First-principles data

DFT-PBE run on CoGe2 (space group #64) finished: volume = 14.9 Å^3/atom
DFT-PBEsol run on Ba2LaNbO6 (space group #12) finished: formation enthalpy = -3.11 eV per atom
DFT-PBE run on Ta3NbC4 (space group Pmmm), +1.5% uniaxial strain along [001] finished: ΔE vs. the undeformed cell = 3.460 meV/atom, σ_uniaxial (tensile > 0) = 7.134 GPa
DFT-PBE run on cotunnite-type CaF2 finished: volume = 12.9 Å^3/atom [expt.: CaF2 (Fm-3m): volume = 13.59 Å³/atom (diffraction)]
DFT-PBEsol run on NbPtS4, 2D sheet, isotropic in-plane strain of +4.8% (remark: doubtful: the average over energy may be far from the value at the Fermi level itself, and can even change the other way) finished: density of electronic states g(E) within roughly 0.2 eV on either side of the Fermi level = 0.548 states/eV per atom
DFT-PBEsol run on Na2PtCl6 (space group #225) finished: computed band gap = 1.55 eV
DFT-PBE run on GaAlS3 (space group Cc), +1.5% biaxial strain in the (001) plane, other dimensions held finished: computed band gap = 2.26 eV
DFT-PBEsol run on α-W2C (space group #164), (0001) in-plane biaxial strain of +0.8% finished: unit-cell edge length a = 3.056 angstrom, cell parameter along the c axis = 4.612 angstrom, ρ = 16.90 g/cm3, average distance from each atom to its closest neighbor = 2.117 angstrom, shortest W–neighbor distance in the first coordination shell = 2.117 angstrom, longest W–neighbour distance in the first coordination sphere = 2.117 angstrom [expt.: unstrained W2C (Mo2C type, P-3m1): density = 17.2 g/cm³ (pycnometer); unstrained W2C (anti-CdI2 type, P-3m1): a = 3, c = 4.73 Å]
PET-OMat-S+D3(BJ) (machine-learned potential) run on In5Sb4Bi (space group #160), (0001) in-plane biaxial strain of +2.4% finished: volume = 36.9 Å^3/atom
DFT-PBEsol run on SnTi3S8 (space group P-4), on the lattice of SnTi3Se8 (remark: doubtful) finished: hole effective mass (harmonic mean over directions) = 1.767 m_0
DFT-PBEsol run on Fe3Pt2Ni3 (space group Pmmm), -0.5% biaxial strain in the (010) plane finished: unit-cell edge length a = 3.614 angstrom, lattice constant b = 3.684 angstrom, cell parameter along the c axis = 7.194 angstrom, ρ = 12.72 g/cm3, average distance from each atom to its closest neighbor = 2.548 angstrom, shortest Pt–neighbor distance in the first coordination shell = 2.543 angstrom
DFT-PBE run on θ-TaN finished: density of electronic states g(E) within roughly 0.2 eV on either side of the Fermi level = 0.034 states/eV per atom, Hill shear modulus = 241.2 GPa, Young's modulus E in the Hill approximation = 585.3 GPa, elastic stiffness coefficient c11 = 636.7 GPa, elastic stiffness coefficient c12 = 202.4 GPa, elastic stiffness coefficient c13 = 144.6 GPa [expt.: TaN (hexagonal): Young's modulus = 590 GPa]
PBE+D3(BJ) run on zinc-blende GaAs finished: volume = 23.2 Å^3/atom [expt.: volume = 22.59 Å³/atom (diffraction)]
PBE+D4 run on β-tridymite SiO2 (space group P63/mmc), -3% biaxial strain in the (11-20) plane (remark: doubtful) finished: hole effective mass (harmonic mean over directions) = 1.488 m_0
DFT-PBEsol run on Zn4SSeTe2 (space group Cm) finished: volume = 24.3 Å^3/atom
DFT-PBE run on Zn3STe2 (space group #8), +3% equibiaxial strain in (010), other strain components zero (remark: doubtful) finished: ΔE vs. the undeformed cell = 14.95 meV/atom
PET-OMat-S (machine-learned potential) run on Ta3Mo2CrN6 (space group #12), (001) in-plane biaxial strain of -2.25% finished: ΔE vs. the undeformed cell = 18.27 meV/atom, average in-plane stress (tensile positive) = -13.73 GPa
DFT-PBE run on MnB4 (space group Immm), no spin finished: density of electronic states g(E) within roughly 0.4 eV on either side of the Fermi level = 0.305 states/eV per atom
DFT-r2SCAN run on Pb2SSe, sheet, +2% biaxial strain in its plane (remark: doubtful) finished: hole effective mass (harmonic mean over directions) = 0.243 m_0
MACE-MPA-0 (machine-learned potential) run on beta-Sn3N4 (space group P63/m) finished: minimum optical phonon frequency ω_min at the Γ point (imaginary modes negative) = -47.72 cm-1
DFT-r2SCAN run on NbW4GeSi9 (space group #107) (remark: doubtful: it includes the strain energy of another functional's geometry) finished: formation enthalpy = -0.28 eV per atom
DFT-PBEsol run on Au8Sb3As (space group #99) finished: density of electronic states g(E) within roughly 0.4 eV on either side of the Fermi level = 0.423 states/eV per atom
DFT-r2SCAN run on CoRu (space group #166) finished: net magnetization = 1.13 μB/atom
DFT-PBEsol run on FeAl (space group #221) finished: formation enthalpy = -0.36 eV per atom [expt.: formation enthalpy = -50 kJ/mol (B2)]